Computed values

At the r2SCAN level, Ga$_3$Co$_{20}$B$_6$ (Fm$\bar{3}$m) shows a maximum local magnetic moment of 1.56 Bohr magnetons, a net magnetization of 0.97 T, an absolute spin polarisation at the Fermi level of 48 % and an E(lowest non-FM order) − E(FM) of 52 meV per magnetic atom.
At the HSE06+D3 level, W$_2$Ba$_2$N$_5$ (C2/m) shows a maximum local magnetic moment of 0.11 Bohr magnetons and a net magnetization of 0.00 T.
According to r2SCAN, InRhHf$_2$ (P4/mmm) (remark: the magnetic order is undecided) has a maximum local magnetic moment of 0.16 Bohr magnetons, a net magnetization of 0.09 T, an absolute spin polarisation at the Fermi level of 4 % and an E(lowest non-FM order) − E(FM) of 3 meV per magnetic atom.
At the HSE06 level, TiCr$_3$Li$_2$O$_8$ (C2/m) shows a maximum local magnetic moment of 2.45 Bohr magnetons, a net magnetization of 0.00 T and an E(lowest non-FM order) − E(FM) of -1 meV per magnetic atom.
At the r2SCAN level, FeNi8 (C2/m) shows a maximum local magnetic moment of 3.10 Bohr magnetons, a net magnetization of 1.05 T, an absolute spin polarisation at the Fermi level of 65 % and an E(lowest non-FM order) − E(FM) of 40 meV per magnetic atom.
At the r2SCAN+U+rVV10 level, BaNi$_2$As$_2$O$_8$ (R$\bar{3}$) shows a maximum local magnetic moment of 1.71 Bohr magnetons, a net magnetization of 0.00 T and an E(lowest non-FM order) − E(FM) of -4 meV per magnetic atom. Experimentally, it has an ordered moment of 2 μB (for Ni, 4.2 K, neutron diffraction).
At the r2SCAN level, Ru$_2$Eu$_2$O$_7$ (Fd$\bar{3}$m) (remark: the magnetic order is undecided) shows a maximum local magnetic moment of 6.07 Bohr magnetons, a net magnetization of 1.04 T and an absolute spin polarisation at the Fermi level of 64 %.
At the PBE0 level, Zr$_{15}$NdO$_{32}$ (P1) (remark: 4f moments left out; the magnetic order is undecided) shows a maximum local magnetic moment of 0.74 Bohr magnetons and a net magnetization of 0.02 T.
At the r2SCAN+U level, NaFe(TeO$_{3}$)$_{2}$ (Pbca) shows a maximum local magnetic moment of 3.96 Bohr magnetons, a net magnetization of 0.00 T and an E(lowest non-FM order) − E(FM) of -13 meV per magnetic atom.
According to r2SCAN, GaCoMnV (P$\bar{4}$3m) has a maximum local magnetic moment of 2.65 Bohr magnetons, a net magnetization of 0.01 T and an absolute spin polarisation at the Fermi level of 70 %. Measurements on GaCoMnV (alloy, Fm-3m) find a saturation moment per atom of 0.0925 μB (5 K, magnetization).
According to r2SCAN+U, GeVO$_4$ (Cmmm) has a maximum local magnetic moment of 0.79 Bohr magnetons, a net magnetization of 0.00 T and an E(lowest non-FM order) − E(FM) of -12 meV per magnetic atom.
At the HSEsol level, Zn$_8$RhSi$_7$Sb$_{16}$ (I$\bar{4}$) shows a maximum local magnetic moment of 0.35 Bohr magnetons and a net magnetization of 0.01 T.
At the r2SCAN level, Co$_4$TiZr (F$\bar{4}$3m) shows a maximum local magnetic moment of 1.48 Bohr magnetons, a net magnetization of 0.60 T and an absolute spin polarisation at the Fermi level of 8 %.
According to r2SCAN+U, CoCs$_2$SiO$_4$ (Cmc2$_1$) has a maximum local magnetic moment of 2.47 Bohr magnetons, a net magnetization of 0.00 T and an E(lowest non-FM order) − E(FM) of -2 meV per magnetic atom.
According to r2SCAN, Ir$_7$CrMg$_8$F$_{48}$ (R$\bar{3}$) (remark: the magnetic order is undecided) has a maximum local magnetic moment of 1.99 Bohr magnetons, a net magnetization of 0.07 T and an E(lowest non-FM order) − E(FM) of -2 meV per magnetic atom.
According to r2SCAN, MnLaSbO$_6$ (P312) has a maximum local magnetic moment of 2.52 Bohr magnetons, a net magnetization of 0.00 T and an E(lowest non-FM order) − E(FM) of -3 meV per magnetic atom.
At the r2SCAN level, Pt$_2$Eu$_5$ (C2/c) shows a maximum local magnetic moment of 6.87 Bohr magnetons, a net magnetization of 1.96 T, an absolute spin polarisation at the Fermi level of 52 % and an E(lowest non-FM order) − E(FM) of 16 meV per magnetic atom.
According to r2SCAN, CoFe$_6$Si (P4/mmm) has a maximum local magnetic moment of 2.66 Bohr magnetons, a net magnetization of 2.17 T, an absolute spin polarisation at the Fermi level of 35 % and an E(lowest non-FM order) − E(FM) of 69 meV per magnetic atom.
According to HSE06, Ti$_3$MgLa$_4$O$_{12}$ (P$\bar{1}$) has a maximum local magnetic moment of 0.64 Bohr magnetons, a net magnetization of 0.00 T and an E(lowest non-FM order) − E(FM) of -1 meV per magnetic atom.
According to HSE06, stranskiite (CuZn$_2$As$_2$O$_8$) (remark: the magnetic order is undecided) has a maximum local magnetic moment of 0.76 Bohr magnetons, a net magnetization of 0.00 T and an E(lowest non-FM order) − E(FM) of 0.0 meV per magnetic atom.
According to r2SCAN, Ni$_2$O$_5$P (Pnma) (remark: the magnetic order is undecided) has a maximum local magnetic moment of 1.70 Bohr magnetons, a net magnetization of 0.14 T, an absolute spin polarisation at the Fermi level of 94 % and an E(lowest non-FM order) − E(FM) of -2 meV per magnetic atom.
At the r2SCAN level, Mn$_5$Ge (Cmmm) (remark: the magnetic order is undecided) shows a maximum local magnetic moment of 3.88 Bohr magnetons, a net magnetization of 0.00 T and an absolute spin polarisation at the Fermi level of 0.00 %.
At the r2SCAN+U level, MoTaO$_5$ (C2/c) (remark: the magnetic order is undecided) shows a maximum local magnetic moment of 0.54 Bohr magnetons, a net magnetization of 0.14 T and an E(lowest non-FM order) − E(FM) of 0.0 meV per magnetic atom.
According to r2SCAN, hexagonal TcBaO$_3$ has a maximum local magnetic moment of 1.46 Bohr magnetons, a net magnetization of 0.00 T and an E(lowest non-FM order) − E(FM) of -307 meV per magnetic atom.